Computed values

* Au5HI4 (#139): r2SCAN+D3(BJ) (remark: without LO-TO splitting) highest Γ-point phonon frequency 147 cm⁻¹
* silicon pyrophosphate (#176), +1.5% biaxial strain in the (0001) plane: HSE06@PBE computed direct gap Eg,dir 8.000 eV
* TiCoSi (#62), +3.6% shear strain between [100] and [010]: PBEsol near-Fermi-level density of states (DOS, window half-width ≈ 0.4 eV) 0.767 states/eV per atom, strain energy per atom 6.908 meV per atom, tangential stress 4.835 GPa
* HfSnO4 (I41/a), at 8 GPa: r2SCAN computed band gap Eg 4.07 eV
* rock-salt indium nitride: LDA computed band gap Eg 0.27 eV; vs observed: InN (P63mc): band gap 0.7 eV (300 K, direct)
* CdSnF6 (R-3): PBE crystal density 4.296 g cm⁻³, mean nearest-neighbor separation 2.037 angstrom, cell length a 5.579 angstrom, c-axis lattice parameter 14.85 angstrom, ⟨d⟩ from the Cd site to its 6 NNs 2.261 angstrom; vs observed: a = 5.37, c = 14.47 Å (diffraction)
* BiSbSe3, freestanding sheet, +2% uniaxial strain along a shortest lattice vector: HSE06@PBE computed band gap Eg 1.01 eV
* CoRuAl2 (#123), +1.5% uniaxial strain along [001]: PBE near-Fermi-level density of states (DOS, window half-width ≈ 0.2 eV) 0.558 states/eV per atom, Fermi velocity averaged over the Fermi surface 3.917 10⁵ m/s, strain energy per atom 2.110 meV per atom, longitudinal stress in uniaxial tension (+) or compression (−) 3.456 GPa
* Co (Fm-3m): EAM (force field) VRH shear modulus G 59.92 GPa, Young's modulus E in the Hill approximation 161.4 GPa, elastic stiffness c11 213.5 GPa, elastic stiffness c12 157.4 GPa, elastic stiffness c44 99.09 GPa; vs observed: Young's modulus 199.7 GPa (β (fcc), 298 K), C11 225 GPa (298 K), C12 160 GPa (298 K), C44 92 GPa (298 K); Co (P63/mmc): shear modulus 79 GPa
* NaMnAs (#129), -1.2% biaxial strain in the (110) plane: LDA (remark: doubtful: the gap is so narrow that the bands may be inverted) hole effective mass (harmonic mean over directions) 0.377 mₑ
* MgSnO2 (#99): LDA cell volume per atom 16.6 Å^3/atom
* CuAu-ordered In0.5Ga0.5P: PBEsol cell volume per atom 22.6 Å^3/atom
* Sn4GeSi7 (#8), +2% uniaxial strain along [010]: PBEsol computed band gap Eg 0.00 eV
* TiNI, sheet, +4% uniaxial strain along a shortest lattice vector: MACE-MPA-0 (machine-learned potential) strain energy per atom 10.61 meV per atom, 2D uniaxial stress σ (positive in tension) 3.590 N/m
* Cr3NiP4O16 (#6): PBE+U net magnetization 0.42 Bohr magnetons per atom
* Hf2CN (#123), +3% biaxial strain in the (100) plane, other dimensions held: PET-MAD-S 1.6 (machine-learned potential) strain energy per atom 34.74 meV per atom, mean in-plane stress (negative in compression) 14.51 GPa
* V4InO10 (C2/m): PBE+U cell length a 11.76 angstrom, cell parameter along the b axis 3.707 angstrom, c-axis lattice parameter 9.919 angstrom, β (conventional cell) 100.9 deg
* Ti2Ni (#227), at 1.5 GPa: PBEsol (remark: doubtful: the cell may not be fully relaxed) cell length a 11.11 angstrom, crystal density 5.989 g cm⁻³, mean nearest-neighbor separation 2.497 angstrom, shortest Ni–neighbor distance in the first coordination shell 2.438 angstrom, longest Ni–neighbour distance in the first coordination sphere 2.853 angstrom, volumetric change -0.974 %; vs observed: Ti2Ni (f.c.c., Fe3W3C type, Fd-3m) at ambient pressure: a = 11.333 Å
* SnGeBi4Te8, freestanding sheet: r2SCAN cell length a 4.363 angstrom, cell parameter along the b axis 7.561 angstrom, mean nearest-neighbor separation 3.029 angstrom, distance between the outermost atomic planes 11.49 angstrom
* Fe5Co6Pt2Ni (#99): PBEsol near-Fermi-level density of states (DOS, window half-width ≈ 0.4 eV) 0.832 states/eV per atom, spin polarization near the Fermi level -54.93 %, largest local spin magnetic moment μ_spin 2.766 μB
* orthorhombic platinum silicide: MACE-MPA-0 (machine-learned potential) cell volume per atom 15.2 Å^3/atom; vs observed: volume 14.95 Å³/atom (diffraction)
* L12 PdCu3 (#221), +2% biaxial strain in the (111) plane, other dimensions held: LDA (VWN) near-Fermi-level density of states (DOS, window half-width ≈ 0.2 eV) 0.374 states/eV per atom, Fermi velocity averaged over the Fermi surface 6.295 10⁵ m/s
* TaMoAs2I2 (#8), +1% uniaxial strain along [010]: PBE+D3(BJ) strain energy per atom 0.855 meV per atom, longitudinal stress in uniaxial tension (+) or compression (−) 1.282 GPa
* tantalum diselenide, freestanding sheet, -2% uniaxial strain in its plane, at right angles to a shortest lattice vector: PBE (remark: without LO-TO splitting) highest Γ-point phonon frequency 257 cm⁻¹
* lithium hexafluorobismuthate (#148): PET-MAD-S 1.6 (machine-learned potential) E_f -2.37 eV/atom
* TiZrO4 (I-4m2), on the lattice of HfZrO4: GW (G0W0 from PBE) computed direct gap Eg,dir 3.679 eV; vs observed: unstrained TiZrO4 (alloy, Pbcn): band gap 3.65 eV (diffuse reflectance at room temperature)
* RbLiTaNbO6 (R3m): PBE hole effective mass (harmonic mean over directions) 1.564 mₑ
* Tl3Cr2SbO6 (#12): r2SCAN largest local spin magnetic moment μ_spin 2.900 μB
* CaZnCo2Al8 (#65): MACE-MPA-0 (machine-learned potential) bulk modulus 79 GPa
* molybdenum phosphide (#187), -2.25% biaxial strain in the (0001) plane: rSCAN computed band gap Eg 0.00 eV; vs observed: unstrained MoP (P-6m2): band gap 0 eV (a metal, no gap)
* SrPbZrNbO6 (P4mm), at 5 GPa: r2SCAN cell length a 4.059 angstrom, c-axis lattice parameter 8.172 angstrom, crystal density 7.090 g cm⁻³, mean nearest-neighbor separation 2.166 angstrom, ⟨d⟩ from the Sr site to its 12 NNs 2.841 angstrom
* PbSi4C5 (#119): PET-OMat-S (machine-learned potential) VRH shear modulus G 142.7 GPa, Young's modulus E in the Hill approximation 337.4 GPa, elastic stiffness c11 403.6 GPa, elastic stiffness c12 22.94 GPa, elastic stiffness c13 105.8 GPa, elastic stiffness c33 314.0 GPa